K2Cr2O7 (C2/m): calculated and measured properties

### Volume
| source | value | notes |
|---|---|---|
| DFT-r2SCAN | 18.41 Å³/atom | calculated |
| measured | 16.18 Å³/atom | diffraction |